Compound & Symmetry & System & expt. & Functional & Remark & Result \\
\hline
MgSrC2O6 & R-3 & biaxially strained by -1% in the (0001) plane & - & r2SCAN+D3(BJ) & - & strain energy 1.418 meV per atom; mean in-plane stress (negative in compression) -2.006 GPa \\
Ta3PtN & Pm-3m & - & - & SevenNet-0 (machine-learned potential) & - & minimum optical phonon frequency ω_min at the Γ point (imaginary modes negative) 53.06 1/cm \\
Al7Pd5 & I4mm & - & - & r2SCAN & - & calculated band gap 0.00 eV \\
Pt3Ir6ZrHf2 & C2/m & - & - & SevenNet-0 (machine-learned potential) & - & B0 259 GPa \\
BaMnWO6 & P312 & +2% uniaxial strain along [11-20] & - & HSE06 & - & minimum optical phonon frequency ω_min at the Γ point (imaginary modes negative) 71.87 1/cm \\
Heusler InNi2Ti & - & - & formation enthalpy -0.295 eV per atom (by high-temperature direct reaction calorimetry) & HSE06 & - & ΔHf -0.38 eV/atom \\
GeZr2S3Se3 & P3m1 & - & - & r2SCAN+rVV10 & without LO-TO splitting & highest optical phonon frequency at Γ 343 1/cm \\
Ir2CoScB2 & Cccm & - & - & BLYP & - & calculated band gap 0.00 eV \\